First-principles data

## CdZnSSe [Pmm2]
PBEsol results
remark: without LO-TO splitting
highest optical phonon frequency at Γ: 270 1/cm

## GeNiSi [F-43m], +2% biaxial strain in the (001) plane, other dimensions held
PET-MAD-S 1.6 (machine-learned potential) results
strain energy per atom: 9.605 meV atom⁻¹
average in-plane normal stress (+ tensile, − compressive): 5.230 GPa

## Ge7SSe3Te3 [Cm]
PBEsol results
E_form: -0.16 eV atom⁻¹

## VHfO4 [Pc]
r²SCAN results
E_form: -3.26 eV atom⁻¹

## LaSb3O8 [Cm]
HSE06@PBE results
calculated lowest direct bandgap: 3.564 eV

## CuAl2 [P-3m1], -1% biaxial strain in the (0001) plane
EAM (force field) results
remark: without LO-TO splitting
highest optical phonon frequency at Γ: 327 1/cm

## Ni3Pt3RuMn [P4mm], +3% biaxial strain in the (001) plane
r²SCAN results
total magnetic moment per atom: 1.21 μ_B/atom

## MnP-type NiSi [Pnma], +1.2% biaxial strain in the (001) plane
PBEsol results
DOS near EF (about ±0.2 eV): 0.255 states/eV per atom
strain energy per atom: 3.113 meV atom⁻¹
average in-plane normal stress (+ tensile, − compressive): 3.484 GPa

## tetragonal lead(II) titanate
r²SCAN results
calculated lowest direct bandgap: 3.261 eV

## germanium carbide (GeC) [P-6m2]
r²SCAN results
DOS near EF (about ±0.2 eV): 0.343 states/eV per atom
average band velocity magnitude at EF: 10.55 10⁵ m/s

## cubic Laves phase yttrium dialuminide, -0.5% biaxial strain in the (001) plane
PW91 results
DOS near EF (about ±0.2 eV): 0.588 states/eV per atom
strain energy per atom: 0.640 meV atom⁻¹
average in-plane normal stress (+ tensile, − compressive): -0.977 GPa

## Na4CuTl3 [P-4m2]
PET-OMAD-S (machine-learned potential) results
remark: without LO-TO splitting
highest optical phonon frequency at Γ: 200 1/cm

## TiWS3Te [P3m1]
PBE+D3(BJ) results
DOS near EF (about ±0.2 eV): 0.459 states/eV per atom

## BaSiN2 [Cmce]
PBE results
longest N–X distance (X = first-shell neighbor): 1.792 Å

## GaCuSiO4 [Cc], -0.5% biaxial strain in the (001) plane
r2SCAN+D4 results
average electron effective mass: 1.04 mₑ

## BeTe [F-43m]
PBE results
modulus of rigidity (Hill average): 40.71 GPa
E_VRH: 98.60 GPa
C11: 97.38 GPa
C12: 36.61 GPa
C44: 49.51 GPa
experiment: BeTe (F-43m): C11 = 89 GPa (film, Raman frequencies of folded acoustic phonons)

## GaW3N [Pm-3m], -1.2% uniaxial strain along [001]
PBEsol results
volume: 13.5 Å3/atom

## δ′-NbN [P63/mmc]
optB88-vdW results
DOS near EF (about ±0.2 eV): 0.202 states/eV per atom
average band velocity magnitude at EF: 4.474 10⁵ m/s

## VTi2WO8 [C222], +3.6% uniaxial strain along [010], other dimensions held
SCAN results
total magnetic moment per atom: 0.25 μ_B/atom

## wurtzite gallium mononitride [P6_3mc]
r2SCAN+D3(BJ) results
E_form: -0.66 eV atom⁻¹
experiment: formation enthalpy = -37.7 kcal/mol, or -0.817 eV/atom (standard heat of formation extracted from N2 equilibrium pressure curve, equilibrium N2 pressure)

## CuAgYBaO5 [P4mm], +1% biaxial strain in the (001) plane
PBE results
volume: 14.1 Å3/atom

## Mo3SnS8 [P-6m2]
GFN1-xTB (tight binding) results
remark: doubtful: it relaxed to a cell whose proportions differ from the given one's by over 8%
calculated energy band gap: 0.58 eV

## AuCuSn2 [Pmma]
LAK results
remark: doubtful: it includes the strain energy of another functional's geometry
E_form: 0.13 eV atom⁻¹

## TiVO4 [Cm], +1.2% biaxial strain in the (010) plane
PBEsol+U results
largest on-site spin moment: 1.045 μB